Computed values

With r²SCAN+U, we obtain for CoICl (Cc) a density of 3.60 g/cm³ and an energy above competing phases of 24 meV/atom.

Calculations on Na2Sr3Si5 (Cmcm) with DFT (PBE) yield a formation energy of -0.27 eV/atom.

Calculations on 2H-LiNbSe2 with r²SCAN+rVV10 yield a volume of 18.1 Å³/atom.

Calculations on Cs3Y2Br9 (P-3m1) with HSE06 hybrid DFT yield a computed least direct gap of 4.92 eV.

In experiments on Sr2GeSe4 (Ama2), the band gap is 2.0 eV (optical). Calculations on Sr2GeSe4 (Ama2) with an optimally tuned hybrid with spin-orbit coupling yield a computed band gap of 3.23 eV.

With r²SCAN linear response, Monte Carlo, we obtain for ThTc2O6 (R32) a Néel temperature by linear response of 707 K.

With r2SCAN meta-GGA, we obtain for Mg2MnN3 (Cmc2_1) a volume of 11.7 Å³/atom.

Calculations on Rb3Na2Y5O10 (C2/m) with HSE06 hybrid DFT yield a computed band gap of 5.23 eV.

Calculations on MgZn2-type DyMg2 with DFT (PBE) (remark: 4f moments left out) yield a net magnetic moment of 0.00 μB/atom.

With r²SCAN+rVV10, we obtain for LiVCl2F4 (I4/mmm) a volume of 16.9 Å³/atom.

With HSE06 hybrid DFT, we obtain for AlGeSbO6 (P312) a computed least direct gap of 3.36 eV.

Calculations on Ta3O7F (Cmmm) with DD-r²SCANH with spin-orbit coupling yield an excess of the least direct gap over the band gap by DD-r2SCANH of 0.00 eV.